Computed values

Calculations on ordered W$_{0.4}$Mo$_{0.6}$C (P$\bar{6}$m2) with r²SCAN+rVV10 yield a density of states within about 0.2 eV of the Fermi energy of 0.176 states/eV per atom.
Calculations on Nb$_4$CN$_3$ (Pm) with MACE-MPA-0 (machine-learned potential) yield a V/N of 12 Å³ per atom.
With PET-OMAD-S (machine-learned potential), we obtain for AlGaYLa (F$\bar{4}$3m) a v$_L$ (polycrystal) of 3.986 km/s, a transverse wave speed c$_T$ in a polycrystalline solid of 1.994 km/s and a Debye temperature derived from elastic moduli of 230.9 K.
With PBEsol, we obtain for AlIn$_2$Ga$_2$N$_5$ (R$\bar{3}$m) a calculated electronic band gap of 0.9 eV.
Calculations on HfGa3 (Fmmm) with rMS-RPBEl yield a density of states within about 0.4 eV of the Fermi energy of 0.285 states/eV per atom.
Calculations on GaLiCs$_2$Cl$_6$ (Fm$\bar{3}$m) (pressurized to 1 GPa) with PBEsol yield a lowest Γ-point phonon frequency excluding acoustic modes (imaginary reported as negative) of 60.00 cm-1, an average ε$_∞$ of 3.394, a directionally averaged long-wavelength refractive index of 1.842 and an optical birefringence (extraordinary minus ordinary) of 0.000.
With HSE06, we obtain for ordered Ta$_{0.5}$Nb$_{0.5}$Co$_3$ (Fm$\bar{3}$m) (remark: without LO-TO splitting) a top zone-centre optical mode of 316 cm-1.
With HSE06, we obtain for Ga2Al2N3Sb (C2) a V/N of 14 Å³ per atom.
With r²SCAN+D4, we obtain for RbCa2O6I (R-3) an ε(0) of 8.
Calculations on PdPt$_2$Ni (P4/mmm) with r²SCAN+rVV10 yield a density of states within about 0.2 eV of the Fermi energy of 0.760 states/eV per atom, a ⟨v$_F$⟩ of 4.978 10⁵ m/s, a near-E$_F$ spin polarization of -35.96 % and a highest spin moment of any atom of 1.082 μ_B.
Calculations on RuNbSi (P$\bar{6}$m2) (biaxial ε$_∥$ = +2%, (10$\bar{1}$0) plane) with r²SCAN yield a density of states within about 0.2 eV of the Fermi energy of 0.531 states/eV per atom, a ⟨v$_F$⟩ of 5.279 10⁵ m/s, an elastic strain energy of 13.47 meV/atom and an average in-plane normal stress (+ tensile, − compressive) of 6.996 GPa.
With r²SCAN, we obtain for BiCa$_4$S$_2$I (I4/mmm) (remark: without LO-TO splitting) a top zone-centre optical mode of 232 cm-1.
With PBEsol, we obtain for AlLiTe$_2$O$_8$ (C2/m) a Voigt–Reuss–Hill shear modulus of 30.01 GPa, a Hill Young's modulus E$_H$ of 71.38 GPa, a Hill-averaged Poisson ratio of 0.189, a v$_L$ (polycrystal) of 4.133 km/s and a transverse wave speed c$_T$ in a polycrystalline solid of 2.559 km/s.
With CHGNet 0.3.0 (machine-learned potential), we obtain for hcp Au (P63/mmc) a V/N of 18 Å³ per atom. Measurements on it find a volume of 17.77 Å³/atom (diffraction).
With BEEF-vdW, we obtain for Hg$_5$CdS$_4$Se$_2$ (P1) a V/N of 28 Å³ per atom.
With PET-MAD-S 1.6 (machine-learned potential), we obtain for TaCuGaAl (Pmmm) a formation energy per atom of -0.2 eV/atom.
With PBEsol+DMFT, we obtain for Co6In2CN (Fm-3m) a largest long-lived d-shell local moment in the paramagnetic state of 0.494 μ_B, a max. instantaneous d moment of 1.492 μ_B and a mass enhancement m*/m of 1.971.
Calculations on Al$_3$Cu$_2$Mo$_3$ (P3m1) with r²SCAN yield an ab-plane electron-phonon resistivity at 300 K of 64.83 micro-ohm cm, a ρ$_{ph}$(300 K) along c of 170.2 micro-ohm cm, an electron-phonon coupling strength λ of 0.540 and an electronic MFP λ$_e$ (T = 300 K) of 3.009 nm.
With PBEsol, we obtain for K2CdSiSe4 (I-42m) a harmonic average of the effective mass of holes over crystal directions of 1.216 m₀.
Calculations on Cd$_2$BaCs$_2$Se$_4$ (C2/m) (uniaxial strain ε = +2.4% along [100]) with PBEsol yield an elastic strain energy of 2.400 meV/atom and a stress along the uniaxial loading direction (positive for tension) of 0.920 GPa.
Calculations on Sn2AlNbO6 (Pmm2) (on the lattice of Pb2AlNbO6) with HSE12 yield a calculated direct band gap of 2.636 eV.
Calculations on AlIn$_2$P$_2$Sb (P3m1) with vdW-DF-cx yield a density of states within about 0.2 eV of the Fermi energy of 0.049 states/eV per atom.
With WC, we obtain for SnHfLaNaO$_6$ (R3) (remark: doubtful) a harmonic average of the effective mass of holes over crystal directions of 2.961 m₀.
With TASK, we obtain for SnSi5 (I-4m2) (+3.6% uniaxial strain along [110]) a calculated direct band gap of 0.486 eV.
With r²SCAN, we obtain for SnThK$_2$S$_4$ (P2/m) a crystallographic density D$_x$ of 4.109 g/cm^3, a mean nearest-neighbour distance of 2.916 Å, a length of lattice vector a of 7.361 Å, a b-axis length of 4.219 Å, a c-axis lattice parameter of 7.629 Å and a lattice parameter β (conventional cell) of 108.1 degrees.
Calculations on Pt$_2$Te (P6$_3$/mmc) with PBEsol yield a V/N of 19 Å³ per atom.
Calculations on FeAuF6 (R-3) (+0.8% biaxial strain in the (10-10) plane) with r²SCAN+rVV10 yield a magnetic moment per atom of 0.4 Bohr magnetons per atom.
Calculations on Sc$_2$Sr$_3$O$_6$ (I4/mmm) (biaxial ε$_∥$ = +2.4%, (001) plane) with M06-SX yield a calculated direct band gap of 4.149 eV.
Calculations on ZnCu$_2$CdO$_4$ (P$\bar{4}$2m) with HSEsol yield a maximum phonon frequency at Γ (simulation cell) of 639.5 cm-1 and a highest spin moment of any atom of 0.730 μ_B.
Calculations on PtHfSi (P$\bar{6}$2m) with rSCAN (remark: doubtful: it includes the strain energy of another functional's geometry) yield a formation energy per atom of -1.1 eV/atom.
With r²SCAN, we obtain for Pd2Cu2Zn (I4/mmm) (on the lattice of Pd2Au2Zn) (remark: without LO-TO splitting) a top zone-centre optical mode of 141 cm-1.
With r²SCAN, we obtain for BiLaBa$_2$O$_6$ (C2/m) (uniaxial strain ε = -4.5% along [010]) an elastic strain energy of 15.22 meV/atom and a stress along the uniaxial loading direction (positive for tension) of -6.398 GPa.